TiAuTl in F-43m was studied in PBEsol, where its mean atomic volume equals 21.0 Å^3/atom.
PtPd3Ga4 in R3, #146 was studied in r²SCAN, where its N(E) within ~0.4 eV of EF equals 0.250 states/eV per atom.
Within HSE06, the (0001) face of Ni2AgSn4 in R-3m, #166 (t_film = 8.8 Å) is found to have a N(E) within ~0.2 eV of EF of 0.564 states/eV per atom.
Within DD-r2SCANH, Ge incorporated on the Hf sublattice (GeHf) (site 1 of 2) in ordered Hf0.75Zr0.25O2 in C2/m, #12 (substitution level 1/12) is found to have a calculated largest gap near EF of 5.757 eV and a calculated E_LUMO − E_HOMO of 5.757 eV.
ordered PbS0.5Se0.5 in Pmmm, #47 was studied in HSE03, where its calculated largest gap near EF equals 0.651 eV and its calculated E_LUMO − E_HOMO equals 0.651 eV. Measurements on PbS0.5Se0.5 (alloy, Fm-3m) find a band gap of 0.33 eV (300 K).
Ag4Cu3 in C2/m, #12 was studied in LDA, where its calculated bandgap energy equals 0.00 eV.
Within rVV10, a two-dimensional (2D) nanosheet of CrAlSe3 in P21/m, #11 (number of layers: 2) (remark: doubtful) is found to have a hole effective mass mh* harmonically averaged over directions of 1.112 m_0.
C incorporated on the P sublattice (CP) in Ca5SbP2 in Fmmm, #69 (substitution level 1/8) was studied in r²SCAN, where its N(E) within ~0.4 eV of EF equals 0.268 states/eV per atom.
Within sX-LDA, the neutral Sn vacancy (VSn) in Sc3RhIn3Sn2 in P31m, #157 (27-atom host supercell) is found to have a N(E) within ~0.4 eV of EF of 0.420 states/eV per atom.
SrLa4Mg in P4/mmm was studied in HSE06, where its N(E) within ~0.4 eV of EF equals 1.086 states/eV per atom.
Within PBEsol, the (110) face of Zr5Ru4Ni in P4/mmm, #123 (t_film = 6.8 Å) is found to have a N(E) within ~0.2 eV of EF of 0.759 states/eV per atom.
The (11-20) face of La2BiTe in R-3m, #166 (t_film = 4.6 Å) was studied in r2SCAN+D4, where its work function Φ equals 2.92 eV.
Within r²SCAN, Nb2TiVS6O2 in C2/m is found to have a formation energy of -1.51 eV per atom.
The (010) face of LaO2 in C2/m, #12 (t_film = 6.1 Å) was studied in HSE06, where its specific surface energy equals 1.01 J/m^2.
Within PBEsol, the (010) face of CaMg5Ga2 in Immm, #71 (t_film = 12.6 Å) is found to have a work function Φ of 3.26 eV.
MgNbRuAl in F-43m, #216 was studied in PBEsol (remark: doubtful), where its hole effective mass mh* harmonically averaged over directions equals 0.353 m_0.